Calculated properties

Formula & Space group & System & Functional & Volume [Å3/atom] & experiment \\
\hline
ordered Si$_{0.5}$Ge$_{0.25}$Sn$_{0.25}$ & Cm, no. 8 & -1.5% [010] uniaxial strain & BEEF-vdW & 25.7 & - \\
MgRh$_3$CaSr & R3m, no. 160 & - & HSE06 & 19.2 & - \\
Pt$_3$Nb & Pm$\bar{3}$m, no. 221 & - & PBEsol & 15.4 & Pt3Nb (P21/m): volume 15.35 Å³/atom (diffraction) \\
Sc3IrGaAl2Ge2 & Amm2 & - & r2SCAN & 17.4 & - \\
InSnSb & F-43m & - & HSE06 & 30.8 & - \\
Mg2CdNi3Zn2 & Immm & - & PBEsol & 13.7 & - \\
ScYCS & R3m, no. 160 & - & HSE12s & 17.0 & - \\
PtCu$_2$Ni & P4/mmm, no. 123 & - & vdW-DF-C09 & 12.1 & - \\
AlGa$_5$N$_6$ & Cmmm, no. 65 & (001) biaxial strain, ε = +2% & r2SCAN & 9.4 & - \\
BeS & P4$_2$/mnm, no. 136 & - & PBEsol & 14.8 & - \\
Po3TeSe8 & C2 & - & rVV10 & 29.7 & - \\
Bi$_3$S$_3$O$_2$ & I4/mmm, no. 139 & - & HSE06+D3(BJ) & 19.8 & volume 20.31 Å³/atom (diffraction) \\
Sn$_3$As$_2$Se$_5$S & P1, no. 1 & - & PET-OMat-S (machine-learned potential) & 28.5 & - \\
Sn$_2$CuAu$_2$Ni & Immm, no. 71 & +1.5% [001] uniaxial strain & PBEsol & 17.3 & - \\
Pt$_5$Ta & C2/m, no. 12 & (001) biaxial strain, ε = -1.5% & EAM (force field) & 15.5 & - \\
TiVCN & R3m, no. 160 & at p = 7.5 GPa & HSE06 & 8.9 & - \\
La4S2TeSeH4 & C2/m & +0.8% biaxial strain in the (001) plane & r2SCAN & 20.0 & - \\
ordered Mg$_{0.75}$Hg$_{0.25}$S & Cmmm, no. 65 & - & SevenNet-l3i5 (machine-learned potential) & 19.1 & - \\
RhNaCs$_2$I$_4$Br$_2$ & C2/m, no. 12 & - & r2SCAN & 39.8 & - \\
PtHf$_3$S$_3$Se$_5$ & P3m1, no. 156 & - & rVV10 & 23.7 & - \\
Re$_5$V$_3$ & P4/mmm, no. 123 & - & PET-OMat-S (machine-learned potential) & 14.3 & - \\
RbAsS2 & #9 & +2% (010) biaxial strain & SevenNet-0 (machine-learned potential) & 35.9 & - \\
Pt$_2$TiS$_2$Se$_4$ & P3m1, no. 156 & (0001) biaxial strain, ε = -1% & HSE06+D3(BJ) & 19.1 & - \\
Au$_2$ScMgSi$_2$ & P$\bar{6}$m2, no. 187 & - & PET-OMAD-S (machine-learned potential) & 17.1 & - \\